formula & symmetry & case & measured & theory & remark & result \\
\hline
ordered In₀.₅Ga₀.₅Sb & No. 26 & - & In0.5Ga0.5Sb (alloy, F-43m): band gap = 0.34 eV & r2SCAN & doubtful: the gap is so narrow that the bands may be crossed or inverted & calculated band gap 0.07 eV \\
Fe₈Co₃Ni & No. 12 & - & - & HSE12s & - & calculated band gap 0.00 eV \\
LaInSe₂ & No. 31 & - & - & r2SCAN & - & lowest optical phonon at the zone centre (negative if imaginary) 39.21 cm⁻¹ \\
La2Rh3Au & R-3m & - & - & HISS+SOC & - & density of states within about 0.2 eV of the Fermi level 0.536 states/eV per atom \\
Nb₃Pd₂ & No. 139 & +1.5% equibiaxial strain in (001) & - & TPSS & - & density of states within about 0.2 eV of the Fermi level 0.814 states/eV per atom \\
Hf₂CB & No. 129 & - & - & GAM & - & density of states within about 0.2 eV of the Fermi level 0.333 states/eV per atom \\
Ti₃Pd₂ & No. 139 & - & - & PBEsol & - & bulk modulus 147 GPa \\
ZnTe & - & -1.5% equibiaxial strain in (001) & unstrained ZnTe (F-43m): volume = 28.22 Å³/atom (diffraction) & LDA & - & volume 26.3 Å³ per atom \\
CaY₂P & No. 166 & - & - & optB88-vdW & - & density of states within about 0.2 eV of the Fermi level 1.134 states/eV per atom; mean Fermi velocity 1.980 10⁵ m/s \\
Li₃PSe₄ & No. 31 & - & - & PET-MAD-S 1.6 (machine-learned potential) & - & lowest optical phonon at the zone centre (negative if imaginary) 43.29 cm⁻¹ \\
YAgTeSe & No. 35 & - & - & PET-MAD-S 1.6 (machine-learned potential) & - & bulk modulus 48 GPa \\
PbCl₄ & No. 15 & at 3 GPa & - & evGW@r2SCAN & - & calculated band gap 3.75 eV \\
CaLa2InN & P4/mmm & - & - & HSE06 & - & lowest optical phonon at the zone centre (negative if imaginary) 49.13 cm⁻¹ \\
LuScGe₂O₇ & No. 5 & - & - & SCAN & doubtful: it includes the strain energy of another functional's geometry & formation energy -2.83 eV per atom \\
TiIrCoAl & No. 216 & - & - & PBEsol+DMFT & - & largest lasting moment of a d shell in the paramagnet 0.702 μB; largest instantaneous moment of a d shell 1.543 μB; mass enhancement of the quasiparticles 2.192 \\
L12 Pt₃Pb & No. 221 & - & - & HSE06 & without LO-TO splitting & highest zone-center phonon frequency 156 cm⁻¹ \\
TaNO & I41md & - & TaNO (C2/m): smallest direct gap = 2.59 eV (powder, optical) & optB88-vdW & - & calculated smallest direct gap 1.884 eV \\
ordered Cs₀.₅Rb₀.₅S & No. 44 & - & - & r2SCAN+D3(BJ) & - & formation energy -1.17 eV per atom \\
CrMoPt₈ & No. 83 & - & - & BEEF-vdW & doubtful: the cell isn't fully relaxed & net magnetic moment 0.20 μB per atom \\
ordered SnSi₀.₅Ge₀.₅Se₃ & No. 4 & - & - & rVV10 & - & formation energy -0.36 eV per atom \\
Fe₃PtMn₂ & No. 65 & at the lattice parameters of Fe₃PtPd₂ & - & PBEsol+DMFT & - & largest lasting moment of a d shell in the paramagnet 3.303 μB; largest instantaneous moment of a d shell 3.543 μB \\
Ca₂GaSi & No. 38 & - & - & SCAN & - & volume 24.8 Å³ per atom \\
SnPt₂S₄Se₂ & No. 156 & uniaxial strain ∥ [1-100]: +3% & - & r2SCAN+D3(BJ) & - & mean transverse strain -1.275 % \\
Sn4Se5 & I4/m & on the lattice of Sn4S5 & - & PBEsol & - & mean distance to the nearest neighbour 2.757 Å; mean distance from the Se site to its first shell of neighbours 2.802 Å \\
KLiPdCl₆ & No. 149 & - & - & HSE06 & - & calculated smallest direct gap 2.758 eV \\
Ba3Sr3As2PBr3 & Cm & +2.4% biaxial strain in the (010) plane & - & r2SCAN & - & lowest optical phonon at the zone centre (negative if imaginary) 49.20 cm⁻¹; mean electronic relative permittivity 5.019; long-wavelength refractive index (mean over directions) 2.240 \\
ZnS & No. 160 & +3% equibiaxial strain in (0001) & unstrained ZnS (zincblende, F-43m): band gap = 3.68 eV (300 K) & HSE06 & - & calculated smallest direct gap 3.001 eV; energy relative to the unstrained cell 16.42 meV/atom; mean in-plane stress, positive in tension 4.213 GPa \\
MgCd₂Se₃ & No. 36 & - & - & r2SCAN & - & volume 28.0 Å³ per atom \\
rutile TiO₂ & No. 136 & - & volume = 10.39 Å³/atom (diffraction) & PBEsol & - & volume 10.3 Å³ per atom \\
ordered W₀.₇₅Mo₀.₂₅Se₀.₅Te₁.₅ & No. 156 & - & - & rVV10 & - & lowest optical phonon at the zone centre (negative if imaginary) 14.81 cm⁻¹ \\
SnSi2Ge3 & P3m1 & -1.5% biaxial strain in the (0001) plane, other dimensions held & - & GFN1-xTB (tight binding) & - & energy relative to the unstrained cell 6.138 meV/atom; mean in-plane stress, positive in tension -2.693 GPa \\
TaPt & No. 63 & - & - & EAM (force field) & without LO-TO splitting & highest zone-center phonon frequency 142 cm⁻¹ \\